* YBO3 (R-3c): a learned potential, at 300 K with vibrations, on a structure that the potential relaxed and DFT didn't volume at 300 K from a machine-learned potential including vibrational effects 11.82 A^3/atom [measured: YBO3 (Cmcm): volume = 10.89 Å³/atom (diffraction)]
* Pd2TiSrSb2 (I-42d), (100) surface: r²SCAN surface energy 0.74 J m⁻²
* Hf5AlN8 (F-43m): r²SCAN mean atomic volume 12.7 A^3/atom
* sodalite-type Mg4P6N12S: r²SCAN fully quasi-harmonic mean linear thermal expansivity at T = 300 K computed with r2SCAN 2.7 ppm/°C, absolute ratio of negative- to positive-Grüneisen mode contributions to thermal expansion at 300 K, calculated with r²SCAN 11 %
* ZnTaMo3O8 (P21): r2SCAN+U bulk modulus 147 GPa
* CuB3P2S2 (P-4m2), (001) surface: r²SCAN (remark: may be polar) surface energy 1.42 J m⁻²
* Al4La2Sr6O15 (Cc): HSE signed distance to the hull of all other phases (positive above) 28 meV per atom
* BeSiSb2 (Pna2_1): r²SCAN modulus of rigidity (G) 45 GPa, E 109 GPa
* Ti4CN3 (R-3m): r²SCAN formation enthalpy -1.72 eV atom⁻¹
* Zn2In (P63/mmc): r²SCAN mean atomic volume 18.8 A^3/atom
* Ni2Pm5 (C2/c): r²SCAN intrinsic resistivity at 300 K 246.1 μΩ cm
* Mg8O (F-43m): r2SCAN+rVV10 crystallographic density D_x 1.85 g/cm³, crystal binding energy relative to isolated atoms 2.39 eV atom⁻¹, electronic density of states at the Fermi level N(E_F) 0.431 per eV per atom
* NbSc2B4 (Imm2): r2SCAN+rVV10 formation enthalpy -0.76 eV atom⁻¹
* GaO (Pnnm): r²SCAN computed Kane energy at the minimum direct band gap 4.31 eV
* Cs6BeBi2Te (R-3m), (01-12) surface: r2SCAN+rVV10 surface energy 0.19 J m⁻²
* Co7Ge (Fm-3m), (211) surface: r²SCAN surface energy 2.25 J m⁻²
* BeSiP2 (Pna21), temperature: 300: Boltzmann equation in r2SCAN κ_l,avg at T = 300 K (r²SCAN) 103.0 W/(m K), smallest eigenvalue of the κ_L tensor at 300 K (r2SCAN-BTE) 98.99 W/(m K), κ_L,max/κ_L,min at 300 K (r2SCAN, BTE) 1.07, r2SCAN Boltzmann-equation mean phonon linewidth relative to frequency at 300 K 0.25 %, off-diagonal share of the lattice thermal conductivity at 300 K from r2SCAN Boltzmann transport 0.14 %
* hexagonal antiperovskite Ba3SbN (P63/mmc): HSE computed band gap 1.43 eV
* GaNaK2H2F4 (I4/mmm), (111) surface: r2SCAN+rVV10 surface energy 0.47 J m⁻²
* Ru3OsSi4 (R-3m): r²SCAN mean atomic volume 12.4 A^3/atom
* Mg3AlHfTi3N8 (R-3m): GGA-PBEsol modulus of rigidity (G) 167 GPa, E 403 GPa
* cubic In5AgS8, temperature: 600, bands: hse06, carriers: holes, doping: 19: AMSET without the carriers' screening of phonons (r2SCAN's bands fitted to HSE06's, with spin-orbit coupling) Seebeck coefficient calculated with AMSET at 600 K and a hole concentration of 10¹⁹ cm⁻³ 597 uV/K, AMSET power factor S²σ at optimal hole doping at 600 K 11.6 μW/(cm K²), doping-optimised p-type AMSET power factor along the most favourable axis at 600 K 11.6 μW/(cm K²), best-to-worst-axis S²σ ratio at 600 K from AMSET, at the hole concentration that maximises the best-axis S²σ 1.0, peak p-type ZT at 600 K with an assumed lattice thermal conductivity 0.56
* ordered Mg0.75Cd0.25Se0.125S0.875 (P-4m2): r²SCAN mean atomic volume 23.7 A^3/atom
* Be2Hf3Ge2 (Immm), spin-orbit: if heavy: the Boltzmann equation for a metal (on r2SCAN's electron-phonon coupling, with PBEsol's spin-orbit correction) intrinsic (phonon-limited) resistivity ρ_e-ph at T = 300 K (r²SCAN plus SOC correction, if any) 18.07 μΩ cm, lowest principal value of ρ_e-ph at 300 K from r2SCAN with any correction for spin-orbit interaction 12.03 μΩ cm, ρ_max/ρ_min over directions (r2SCAN, SOC-corrected where applicable) 2.44, electron MFP at 300 K (r²SCAN, incl. SOC correction if any) 11.3 nm, electron mean free time in the Drude model at 300 K 18.3 fs, line resistivity at 8 nm linewidth and 300 K (square cross-section, r2SCAN with any spin-orbit coupling correction) 23.8 μΩ cm